Calculated properties

In the lab, Ni3Sb (Pmmn) shows a volume of 13.02 Å³/atom (diffraction). At the r²SCAN level, the nickel antimonide Ni3Sb in I4/mmm shows a volume of 12.6 Å³ per atom.
At the r²SCAN+U level, the nickel tantalum oxide Ni4Ta2O9 in P-3c1 shows a volume of 10.6 Å³ per atom.
According to r²SCAN+rVV10, Ac4TeSeS4 in P-3m1 has a volume of 31.8 Å³ per atom.
According to GGA-PBEsol, Au3CuY3CaSi4 in P6_3/mmc has a volume of 19.8 Å³ per atom.
At the r²SCAN+rVV10 level, Cs2GeSe3 in C2/m shows a volume of 37.0 Å³ per atom.
Experiment gives MgSiO3 (Pbca) a volume of 10.43 Å³/atom (diffraction). At the r²SCAN level, magnesium metasilicate post-perovskite in Cmcm shows a volume of 8.1 Å³ per atom.
In the lab, K2GeF6 (P-3m1) shows a volume of 14.13 Å³/atom (diffraction). According to r²SCAN+rVV10, trigonal potassium germanium fluoride has a volume of 13.5 Å³ per atom.
At the r²SCAN level, MgBe2P2O8 in P2_1/c shows a volume of 10.2 Å³ per atom.
At the r²SCAN level, Ni3Zn3Pb in Cmcm shows a volume of 14.4 Å³ per atom.
At the r²SCAN+rVV10 level, the lutetium bismuth sulfide Lu5Bi3S12 in Pm shows a volume of 23.0 Å³ per atom.
According to r²SCAN, V2Zn2Cu3CaO12 in Pn-3 has a volume of 9.8 Å³ per atom.
According to r²SCANh, the titanium germanide TiGe53 in F-43m has a volume of 22.8 Å³ per atom.
At the r²SCAN level, the cadmium beryllium oxide Cd3BeO4 in P-43n shows a volume of 12.2 Å³ per atom.
At the r²SCAN level, the sodium zirconium tantalum nitride NaZr2TaN4 in R-3m shows a volume of 12.2 Å³ per atom.
At the r²SCAN level, ordered GaAs0.75P0.25 in P-43m shows a volume of 22.1 Å³ per atom.
Measurements on SeO2 (P42/mbc) find a volume of 14.58 Å³/atom (139 K, diffraction). According to r²SCAN, selenious anhydride in Pbcm has a volume of 14.8 Å³ per atom.
According to r²SCAN, Rb2O2 in P-62m has a volume of 21.0 Å³ per atom.
According to r²SCAN, Ti7Co6Sn7 intermetallic in R3 has a volume of 18.1 Å³ per atom.
At the HSE06 level, Cs2WNIBr4 in I4mm shows a volume of 38.9 Å³ per atom.
At the PBE0 level, HfLuCaO3N in Pnma shows a volume of 12.5 Å³ per atom.
According to r²SCAN, the calcium copper titanium oxide CaCu2TiO4 in P2/c has a volume of 13.0 Å³ per atom.
According to r²SCAN, the lanthanum copper antimonide La3Cu2Sb4 in I-42d has a volume of 26.5 Å³ per atom.
Experiment gives TaC (Fm-3m) a volume of 11.04 Å³/atom (diffraction). According to GGA-PBEsol, tantalum(IV) carbide in P6_3/mmc has a volume of 11.5 Å³ per atom.
At the r²SCAN+rVV10 level, La2ReO5 in I4/m shows a volume of 14.9 Å³ per atom.
At the r²SCAN level, V4CoNi3Cu4 intermetallic in P2/m shows a volume of 11.6 Å³ per atom.
At the r²SCAN level, MnNb35N18 in P1 shows a volume of 13.4 Å³ per atom.
When ZnPt (P4/mmm) is measured, the volume is 14.40 Å³/atom (diffraction). At the r²SCAN level, L10 ZnPt shows a volume of 14.2 Å³ per atom.
According to r²SCAN, IrRu7La3BaB8 in P-1 has a volume of 15.4 Å³ per atom.
At the r²SCAN+U level, Na4LiCu5O6F2 in P21/m shows a volume of 11.3 Å³ per atom.
According to r²SCAN, the manganese aluminum carbide Mn3AlC in Pm-3m has a volume of 12.4 Å³ per atom.
At the r²SCAN+D4 level, Ga2SbS2 in P-3 shows a volume of 25.8 Å³ per atom.
At the r²SCAN level, the nickel ruthenium silicide NiRu15Si16 in Fm-3m shows a volume of 12.3 Å³ per atom.